Calculated properties

formula & space group & method & volume per atom [Å^3/atom] & experiment \\
\hline
Gd2Cu2Tl & Cmmm & r²SCAN & 22 & - \\
triclinic MgMn$_{2}$Fe$_{2}$(PO$_{4}$)$_{4}$ & P1 & r2SCAN+U & 12 & - \\
orthorhombic Fe$_{2}$Co$_{3}$Ni & Cmmm & r²SCAN & 11 & - \\
orthorhombic GeAs$_{2}$ & Pbam & r2SCAN+rVV10 & 24 & - \\
monoclinic Na$_{3}$Sc$_{2}$PuS$_{6}$ & C2/m & r²SCAN & 21 & - \\
monoclinic TlHg$_{3}$F$_{7}$ & C2/m & r²SCAN & 16 & - \\
orthorhombic YbCoO$_{3}$ & - & r2SCAN+U & 10 & volume 10.06 Å³/atom (diffraction) \\
orthorhombic Ca$_{3}$Au$_{9}$Sn$_{2}$ & Immm & r²SCAN & 22 & - \\
orthorhombic SrAlSi$_{2}$ & Pnma & r²SCAN & 22 & - \\
tetragonal Sc$_{2}$FeAl$_{8}$ & P4/mmm & r²SCAN & 17 & - \\
orthorhombic SrYSi$_{2}$ & Amm2 & r²SCAN & 25 & - \\
La3Mg4Al2 & C2/m & r²SCAN & 28 & - \\